First-principles data

UPb (P4/mmm)
functional: LDA
calculated band gap E<sub>g</sub>: 0.00 eV

Ti3SiO (Pm-3m)
functional: MS-B86bl
ΔE<sub>f</sub>: -1.15 eV per atom

RbBeAs (P6<sub>3</sub>/mmc)
functional: LDA
calculated band gap E<sub>g</sub>: 0.47 eV

NaLaTi2O6 (P4/mmm), on the lattice of NaLaSn2O6
functional: SCAN
remark: doubtful
electron effective mass m*: 0.75 m₀

Sc<sub>4</sub>SiSe<sub>2</sub>S (Pmmm)
functional: HISS+SOC
remark: doubtful: it includes the strain energy of another functional's geometry
energy per atom referenced to the I4/mmm atomic arrangement: 20.61 meV/atom

dhcp Al (P6<sub>3</sub>/mmc)
functional: LDA
wavenumber of the lowest-lying optical phonon at the Brillouin zone centre (negative if imaginary): 82.05 cm^-1

C5H12Cl2N2Pd (P212121), at 1.5 GPa
functional: HSE06
calculated band gap E<sub>g</sub>: 3.77 eV

V<sub>4</sub>ZnAlC<sub>2</sub> (P-6m2)
functional: PBEsol
D(E) averaged from about 0.2 eV below to about 0.2 eV above E<sub>F</sub>: 0.564 states/eV per atom

kaliochalcite (KH<sub>3</sub>Cu<sub>2</sub>S<sub>2</sub>O<sub>10</sub>)
functional: HSE06
calculated band gap E<sub>g</sub>: 3.87 eV

CsGeTaS<sub>5</sub> (P-1), at 2 GPa
functional: r2SCAN
first-shell S bond distance (max.): 2.553 angstrom
relative volume change: -9.993 %

MoMnPt<sub>4</sub>Al<sub>2</sub> (P4mm)
functional: PET-OMat-S (machine-learned potential)
ΔE<sub>f</sub>: -0.55 eV per atom

In<sub>3</sub>Ga<sub>2</sub>As<sub>3</sub>Sb<sub>2</sub> (I-4m2), -2.4% uniaxial strain along [100]
functional: TM
calculated band gap E<sub>g</sub>: 0.00 eV

ZnP2 (Pna21)
functional: PET-MAD-S 1.6 (machine-learned potential)
remark: without LO-TO splitting
top zone-centre optical mode: 455 cm^-1

C15b MgYNi<sub>4</sub>, +2% uniaxial strain along [110]
functional: MS2
D(E) averaged from about 0.2 eV below to about 0.2 eV above E<sub>F</sub>: 0.629 states/eV per atom

CaCd<sub>2</sub>P<sub>2</sub> (P-3m1), -1% biaxial strain in the (0001) plane
functional: PET-MAD-S 1.6 (machine-learned potential)
V/N: 22.1 Å^3/atom
observed: unstrained CaCd2P2 (P-3m1): volume = 22.28 Å³/atom (diffraction)

ZrTiO<sub>4</sub> (I4<sub>1</sub>md), at 12 GPa
functional: rigid-ion Morse (force field)
V/N: 11.2 Å^3/atom

HfIr<sub>2</sub>VO<sub>8</sub> (C222)
functional: PBEsol
D(E) averaged from about 0.4 eV below to about 0.4 eV above E<sub>F</sub>: 0.501 states/eV per atom

TaNb<sub>4</sub>Ru<sub>5</sub> (P2/m), +2.4% uniaxial strain along [001], other dimensions held
functional: vdW-DF-cx
calculated band gap E<sub>g</sub>: 0.00 eV

La<sub>2</sub>FeRhGe<sub>4</sub> (Amm2), -0.75% biaxial strain in the (010) plane
functional: MACE-MPA-0 (machine-learned potential)
strain energy: 1.210 meV/atom
⟨σ<sub>∥</sub>⟩ (tension positive): -1.279 GPa

MgTlAlTe4 (I-4), on the lattice of MgInAlTe4
functional: HSE06
calculated band gap E<sub>g</sub>: 1.23 eV

cinnabar-type HgSe (P3<sub>2</sub>21), +3.6% shear strain between [11-20] and [1-100]
functional: rev-vdW-DF2
photon energy at which the absorption coefficient reaches 10 μm⁻¹: 1.735 eV
R(589 nm): 48.97 %
refractive index at 589 nm: 4.873
k at 589 nm: 1.925
refractive index at 193 nm: 1.190
k at 193 nm: 1.519
observed: unstrained HgSe (F-43m): refractive index = 3.46 (at 589 nm)

CuCo2Al3 (I4/mmm)
functional: EAM (force field)
c<sub>11</sub>: 174.9 GPa
c<sub>12</sub>: 42.57 GPa
c<sub>13</sub>: 99.64 GPa
c<sub>33</sub>: 88.53 GPa
c<sub>44</sub>: 64.98 GPa

Co4ZnGa3 (P4/mmm)
functional: PET-OMat-S (machine-learned potential)
remark: without LO-TO splitting
top zone-centre optical mode: 257 cm^-1

α-MoO<sub>3</sub>, +0.8% biaxial strain in the (100) plane
functional: rev-vdW-DF2
V/N: 12.8 Å^3/atom
observed: unstrained MoO3 (Pnma): volume = 12.68 Å³/atom (diffraction)